Simulation summary

Calculations on ordered Hf0.5Ti0.5O2 [Pc, #7] with PBEsol yield a cell volume per atom of 10.7 A^3/atom.

With r2SCAN, we obtain for YTaS4 [C2/c, #15] a cell volume per atom of 21.7 A^3/atom.

Calculations on K2AgVSe4 [Fddd, #70] (-1% biaxial strain in the (001) plane) with PBEsol yield a cell volume per atom of 27.4 A^3/atom. Experimentally, unstrained K2AgVSe4 (Fddd) has a volume of 28.67 Å³/atom (diffraction).

Calculations on ordered Rb0.5K0.5Ag [Fm-3m, #225] (at 2 GPa) with PBE yield a cell volume per atom of 32.7 A^3/atom.

With PBEsol, we obtain for Ag2CuSn [Pmn2_1, #31] (at 8 GPa) a cell volume per atom of 15.8 A^3/atom.

With PBEsol, we obtain for monoclinic zirconium oxide a cell volume per atom of 11.6 A^3/atom. In experiments on ZrO2 (P21/c), the volume is 11.88 Å³/atom (diffraction).

With PBEsol, we obtain for NaLiGe2Ta2O10 [C2] (at 4 GPa) a cell volume per atom of 11.9 A^3/atom.

Calculations on KO3Br [R3m] (-1% biaxial strain in the (0001) plane) with CHGNet 0.3.0 (machine-learned potential) yield a cell volume per atom of 18.4 A^3/atom. Experimentally, unstrained KO3Br (R3m) has a volume of 16.95 Å³/atom (diffraction).